Calculations on Nb$_{2}$Cu$_{3}$Al [P6$_{3}$/mmc, no. 194] with PBEsol+DMFT yield a largest lasting magnetic moment of any d shell in the paramagnetic regime of 0.421 μ_B, a largest unscreened (instantaneous) d-shell local moment of 1.806 μ_B and an effective mass enhancement of 1.219.
Calculations on the (100) surface of LaAgO [P4/nmm] (8.0 Å film) with DFT (r2SCAN) yield a surface energy σ of 0.73 J/m^2.
Calculations on PdWP$_{2}$ [P6$_{3}$/mmc, no. 194] with PET-OMat-S (machine-learned potential) yield a lowest zone-center optical phonon frequency (negative if imaginary) of 65.39 cm-1.
With hybrid DFT (HSE06), we obtain for a (001)-oriented surface of Au$_{3}$Cu$_{2}$ [C2/m, no. 12] (8.9 Å film) (remark: doubtful: it includes the strain energy of another functional's geometry) a surface energy σ of 1.08 J/m^2. When Cu0.4Au0.6 (alloy) is measured, the mean surface energy is 0.91 J/m² (1123 K).
With PET-OMat-S (machine-learned potential), we obtain for ScHfCo$_{2}$ [P4/mmm, no. 123] an atomic volume of 15.6 Å^3/atom.
Calculations on a substitutional P impurity at the S site (4-fold site) in Ir$_{3}$S$_{8}$ [R$\bar{3}$, no. 148] (1 in 24) with vdW-DF2 yield a near-Fermi-level density of states (DOS, window half-width ≈ 0.4 eV) of 0.154 states/eV per atom.
With B1WC, we obtain for germylpotassium (KGeH$_{3}$) [Pm, no. 6] a computed maximum gap around the Fermi energy of 3.469 eV and a computed energy gap between occupied and unoccupied states of 3.469 eV.
Calculations on K2CrOF5 [C2/c] with r2SCAN+rVV10 yield a maximum atom-resolved spin moment of 0.940 μ_B.
With DFT (PBEsol), we obtain for CoCu3In6 [P3m1] a ΔH$_{f}$ of 0.01 eV per atom.
Calculations on MnCu$_{2}$Al Heusler alloy [Fm$\bar{3}$m, no. 225] with DFT-LDA yield a net magnetization of 0.88 μB per atom. In experiments on it, the saturation moment per atom is 0.95 μB (moment per Mn).
With DFT (PBEsol), we obtain for a substitutional Si impurity at the Ge site in Ba$_{4}$GeP [Fddd, no. 70] (1 in 4) a length of lattice vector a of 10.89 Å, a lattice parameter b of 10.91 Å, a unit-cell edge length c of 15.42 Å, an average nearest-neighbor distance at the 8-coordinate dopant site of 3.354 Å and a relative change in volume per atom of -0.192 %.
With r2SCAN+D3(BJ), we obtain for a (001)-oriented surface of V$_{4}$AgS$_{8}$ [I$\bar{4}$m2, no. 119] (9.6 Å film) a workfunction of 5.83 eV.
With r2SCAN+D3(BJ)-ATM, we obtain for a substitutional P impurity at the S site (next to 1 Mo and 2 Ti) in TiMo$_{3}$S$_{2}$Se$_{6}$ [Cm, no. 8] (1 in 4) a near-Fermi-level density of states (DOS, window half-width ≈ 0.4 eV) of 0.313 states/eV per atom.
Calculations on Ba2SrMg [P4mm] with MACE-MPA-0 (machine-learned potential) yield a ΔH$_{f}$ of -0.02 eV per atom.
Calculations on a substitutional I impurity at the Te site (5-fold site) in La$_{4}$Te$_{7}$ [Cmm2, no. 35] (1 in 21) with hybrid DFT (HSE06) (remark: doubtful) yield a substitution energy of 0.28 eV.
With hybrid DFT (HSE06), we obtain for a substitutional Cu impurity at the Ni site (next to 5 Ge, 3 Ni, 1 Pd and 1 Si) in Pd$_{4}$Ni$_{4}$Ge$_{5}$Si$_{3}$ [Pm, no. 6] (1 in 8) a near-Fermi-level density of states (DOS, window half-width ≈ 0.4 eV) of 0.243 states/eV per atom.
With r2SCAN+rVV10, we obtain for a substitutional Pt impurity at the Au site (next to 4 Al, 1 Au and 5 Mn) in Mn$_{2}$Au$_{3}$Al [P4mm, no. 99] (1 in 12) a near-Fermi-level density of states (DOS, window half-width ≈ 0.4 eV) of 0.284 states/eV per atom, a spin polarization P close to the Fermi level of -2.47 %, a total spin moment per cell of 34.49 μ_B and a maximum atom-resolved spin moment of 4.266 μ_B.
With DFT (PBEsol), we obtain for a neutral Zn-site vacancy (site 6 of 7) in HgZn$_{7}$S$_{6}$Se$_{2}$ [P3m1, no. 156] (48-atom cell) (remark: doubtful: the moment doesn't fit the electron count, so bands are partly filled on this k-mesh) a total spin moment per cell of 0.631 μ_B and a maximum atom-resolved spin moment of 0.044 μ_B.
Calculations on a (100) film of BaAu3Ge (about 12 Å thick (on the ordered crystal's own axes)) with vdW-DF2 yield a near-Fermi-level density of states (DOS, window half-width ≈ 0.2 eV) of 0.450 states/eV per atom.
Calculations on Cd$_{3}$ZnSe$_{3}$Te [Cm, no. 8] with DFT (r2SCAN) yield an atomic volume of 28.7 Å^3/atom.
Calculations on Cs substituting for Ba in BaRh2Zn2 [I4/mmm] (1 in 5) with hybrid DFT (HSE06) yield a near-Fermi-level density of states (DOS, window half-width ≈ 0.4 eV) of 0.287 states/eV per atom.
Calculations on a neutral Y-site vacancy in YAuSi [P6$_{3}$mc, no. 186] (24-atom cell, from the pure elements) with optB88-vdW (remark: doubtful: it includes the strain energy of another functional's geometry) yield a formation energy of 3.97 eV.
Calculations on a substitutional Sn impurity at the Ge site in Ta$_{2}$GeO$_{6}$ [Cc, no. 9] (1 in 4) with hybrid DFT (HSE06) yield a computed maximum gap around the Fermi energy of 3.286 eV and a computed energy gap between occupied and unoccupied states of 3.286 eV.
With DFT (PBEsol), we obtain for rutile vanadium(IV) oxide [P4$_{2}$/mnm, no. 136] a net magnetization of 0.33 μB per atom.
With DFT-LDA, we obtain for a neutral Si-site vacancy in Sc$_{6}$PdSi$_{2}$ [P31m, no. 157] (27-atom cell) a near-Fermi-level density of states (DOS, window half-width ≈ 0.4 eV) of 1.360 states/eV per atom.
Calculations on PbBi2Te3Se [Pm] with rev-vdW-DF2 yield an atomic volume of 33.3 Å^3/atom.
With DFT (r2SCAN), we obtain for a (100)-oriented surface of CaCu$_{2}$GeS$_{4}$ [I$\bar{4}$2m, no. 121] (5.8 Å film) an ionization potential (IP) of 5.06 eV.
With DFT (r2SCAN), we obtain for a (100)-oriented surface of CaY$_{3}$Zr$_{2}$N$_{6}$ [C2/m, no. 12] (21.3 Å film) a ⟨d$_{NN}$⟩ of 2.295 Å, an extent of the slab's atomic coordinates along the surface normal of 19.11 Å and a min. internuclear distance of 2.057 Å.
With r2SCAN+D3(BJ), we obtain for a neutral H interstitial in TiTaMo$_{2}$ [P4mm, no. 99] (32-atom cell, from the pure elements) (remark: doubtful: it includes the strain energy of another functional's geometry) a formation energy of -0.69 eV.
With DFT (r2SCAN), we obtain for a (001)-oriented surface of InAlPSb [P2$_{1}$/m, no. 11] (9.7 Å film) a near-Fermi-level density of states (DOS, window half-width ≈ 0.2 eV) of 0.389 states/eV per atom.
Calculations on Te substituting for Se in GeSe2 [I-42d] (1 in 32) with DFT (r2SCAN) yield a substitution energy of 0.49 eV.
Calculations on a neutral La-site vacancy (next to 1 As, 2 Bi and 3 Te) in La$_{6}$Bi$_{2}$AsTe$_{3}$ [P$\bar{1}$, no. 2] (36-atom cell, from the pure elements) with DFT (PBEsol) yield a formation energy of 2.97 eV.